First-principles data

Tl3(TeO3)F [R3] / r2SCAN / cell volume per atom: 21.9 Å³ per atom
tetragonal cesium manganese chromium bromide (Cs2MnCrBr6) [#139] / r2SCAN+U+rVV10 / cell volume per atom: 31.0 Å³ per atom
monoclinic potassium tin tribromide [#11] / r2SCAN+rVV10 / cell volume per atom: 33.2 Å³ per atom
hexagonal titanium aluminum nitride (Ti2AlN) [#194] / r2SCAN / cell volume per atom: 13.1 Å³ per atom
tetragonal Cu2GaTe2I [#119] / r2SCAN+rVV10 / cell volume per atom: 27.0 Å³ per atom
rhombohedral barium strontium thorium nitride (BaSrTh2N4) [#166] / r2SCAN+rVV10 / cell volume per atom: 18.9 Å³ per atom
Ca2Pt4Zn3Al3 [P6/mmm] / r2SCAN+rVV10 / cell volume per atom: 17.4 Å³ per atom
HgO [P63mc] / rev-vdW-DF2 / cell volume per atom: 17.8 Å³ per atom; vs experimental value: HgO (Imm2): volume 16.13 Å³/atom (diffraction)
SrHg2In2 [I4/mmm] / r2SCAN / cell volume per atom: 27.3 Å³ per atom
trigonal copper hydride (Cu2H) [#164] / vdW-DF3-opt2 / cell volume per atom: 8.7 Å³ per atom
cubic TiW2Re intermetallic [#225] / PBE / cell volume per atom: 15.6 Å³ per atom
Cs2AsP2 [Fmmm] / r2SCAN / cell volume per atom: 37.6 Å³ per atom
Be4SiC3 [R-3m] / r2SCAN / cell volume per atom: 7.1 Å³ per atom
rhombohedral Te5I2 [#166] / vdW-DF-cx / cell volume per atom: 33.7 Å³ per atom
orthorhombic potassium beryllium zinc arsenide (K2BeZnAs2) [#59] / r2SCAN+rVV10 / cell volume per atom: 24.0 Å³ per atom
hexagonal LaMgCd intermetallic [#187] / PBEsol / cell volume per atom: 26.0 Å³ per atom
tetragonal cesium silver titanium sulfide (Cs2Ag2TiS4) [#132] / r2SCAN+rVV10 / cell volume per atom: 27.2 Å³ per atom; vs experimental value: volume 27.35 Å³/atom (153 K, diffraction)
cubic Na2LiSbSe3 [#198] / r2SCAN+rVV10 / cell volume per atom: 24.6 Å³ per atom
monoclinic beryllium carbonate [#9] / r2SCAN+rVV10 / cell volume per atom: 8.8 Å³ per atom
rhombohedral ZrSn(BO3)2 [#148] / r2SCAN+rVV10 / cell volume per atom: 12.0 Å³ per atom
trigonal Ta2NSe2 [#164] / optB86b-vdW / cell volume per atom: 17.2 Å³ per atom
trigonal Rh3CdIn2 intermetallic [#164] / r2SCAN / cell volume per atom: 16.3 Å³ per atom
tetragonal thorium palladium silicide (ThPd2Si2) [#139] / r2SCAN / cell volume per atom: 17.9 Å³ per atom
Cu2ZnGa2Te5 [C2] / r2SCAN / cell volume per atom: 27.6 Å³ per atom